Calculations on rock-salt InN (space group Fm-3m) (+0.75% biaxial strain in the (001) plane) with PBEsol yield a density of 8.437 g/cm³, a mean distance to the nearest neighbour of 2.310 Å, a shortest distance from In to its first shell of neighbours of 2.310 Å, a longest distance from In to its first shell of neighbours of 2.343 Å and a strain normal to the (001) plane of -0.644 %. As measured, unstrained InN (hexagonal, P63mc) has a density of 6.88 g/cm³ (298 K).
Calculations on ordered Ge$_{0.5}$Si$_{0.5}$O$_2$ (space group No. 5) (C2 order with 12% unlike pairs) with PBE (remark: doubtful: the cells may differ in a second way, such as a distortion that only some of them made, so their differences needn't come from the stated change) yield a density of 2.793 g/cm³ and a mean distance to the nearest neighbour of 1.686 Å.
Calculations on tetragonal MoMnB₂ (space group I4₁md) with PBE yield a density of 7.565 g/cm³, a mean distance to the nearest neighbour of 2.036 Å, a lattice constant a of 3.050 Å, a lattice constant c of 16.28 Å and a mean distance from the Mn site to its 6 nearest neighbours of 2.221 Å.
Calculations on GeWTe8 (space group P422) with PBEsol yield a density of 6.875 g/cm³, a mean distance to the nearest neighbour of 2.837 Å, a lattice constant a of 6.418 Å, a lattice constant c of 7.489 Å and a mean distance from the Ge site to its 8 nearest neighbours of 3.060 Å.
Calculations on SrPd (space group No. 63) with PBE yield a density of 5.788 g/cm³, a mean distance to the nearest neighbour of 3.006 Å, a lattice constant a of 4.285 Å, a lattice constant b of 11.40 Å, a lattice constant c of 4.558 Å and a mean distance from the Pd site to its 2 nearest neighbours of 2.796 Å. When it is measured, a = 4.19, b = 11.31, c = 4.52 Å (on the paper's own axes).
Calculations on WTeO$_6$ (space group No. 99) with PBEsol yield a density of 6.207 g/cm³, a lattice constant a of 5.359 Å, a lattice constant c of 3.796 Å and a mean distance from the Te site to its 5 nearest neighbours of 1.896 Å.
Calculations on MnPt$_2$Co$_9$ (space group No. 164) with PBEsol yield a density of 11.88 g/cm³, a mean distance to the nearest neighbour of 2.494 Å, a lattice constant a of 5.047 Å, a lattice constant c of 6.181 Å and a mean distance from the Co site to its 12 nearest neighbours of 2.524 Å.
Calculations on Ti$_2$Ag (space group No. 139) with LDA yield a density of 7.047 g/cm³, a mean distance to the nearest neighbour of 2.773 Å, a lattice constant a of 2.838 Å, a lattice constant c of 11.91 Å and a mean distance from the Ti site to its 12 nearest neighbours of 2.815 Å. When Ti2Ag (I4/mmm) is measured, a = 2.96, c = 11.85 Å (MoSi2 type (C11b), converted to the accepted unit cell).